First-principles data

compound & symmetry & system & method & theoretical E_g [eV] & observed \\
\hline
tetragonal Au4KGe2 & I4/mcm, No. 140 & - & DFT-PBE & 0.00 & - \\
In2SeS & P63mc & sheet, 1 layer & HSE06@PBE & 2.44 & - \\
tetragonal PbSnTe2 & P4/mmm, No. 123 & - & hybrid DFT (HSE06) & 0.46 & - \\
wurtzite InN & P63mc & (10-10) surface, 12.4 Å film & DFT-PBE & 0.23 & bulk InN (wurtzite, P63mc): band gap 0.7 eV (298 K, approximate) \\
4H-SnS2 & - & nanosheet, 2L & PBE+D3 & 1.36 & bulk SnS2 (4-layer polytype, P63mc): band gap 2.22 eV (optical absorption) \\
In2GaPAs2 & Imm2 & (100) surface, 6.3 Å film & DFT-PBE & 0.53 & - \\
monoclinic TaV2TiO8 & Pm, No. 6 & - & SCAN & 0.00 & - \\
V3B2 & P4/mbm & (100) surface, 11.5 Å film & optB86b-vdW & 0.00 & bulk V3B2 (P4/mbm): band gap 0 eV (metallic, no gap) \\